Computed values

- SiSn (Cm), -2% uniaxial strain along [010]: GFN1-xTB (tight binding) volume 26.6 Å³/atom
- ordered ZnSe<sub>0.75</sub>Te<sub>0.25</sub> (Cm, #8), +3% uniaxial strain along [010], other dimensions held: HSE06@PBE calculated smallest direct gap 1.646 eV
- cubic perovskite rubidium trifluoromanganate: PBEsol largest spin moment on one atom 4.102 μB
- CoNiGe<sub>4</sub> (R-3m, #166): PET-OMat-S (machine-learned potential) volume 15.3 Å³/atom
- C2Si (Imm2): HSE06@PBE calculated smallest direct gap 2.809 eV
- CaSn2ZnO4 (I4mm), -2% biaxial strain in the (001) plane: PBE+D3(BJ) mean in-plane stress, positive in tension -2.688 GPa
- ordered Mo<sub>0.25</sub>W<sub>0.75</sub>Se<sub>2</sub>, 2D sheet: LAK electron affinity 3.68 eV
- rutile titanium(IV) oxide (P4<sub>2</sub>/mnm, #136), +1.5% shear strain between [100] and [001]: LDA calculated band gap 1.85 eV; vs observed: unstrained TiO2 (rutile, P42/mnm): band gap 3.02 eV (indirect)
- Al<sub>2</sub>Cu (I4/mmm, #139), +2% uniaxial strain along [100]: PBE volume 14.8 Å³/atom; vs observed: unstrained Al2Cu (I4/mcm): volume 14.96 Å³/atom (diffraction)
- LaScAl2O6 (P4/mmm): PBE mean electron effective mass 0.82 m_e
- cadmium metasilicate (CdSiO<sub>3</sub>) (C2/m, #12): SevenNet-0 (machine-learned potential) volume 11.0 Å³/atom; vs observed: CdSiO3 (P21/c): volume 12.62 Å³/atom (293 K, diffraction)
- TaNbS<sub>5</sub> (Amm2, #38), at 6 GPa: PW91 density of states within about 0.2 eV of the Fermi level 0.564 states/eV per atom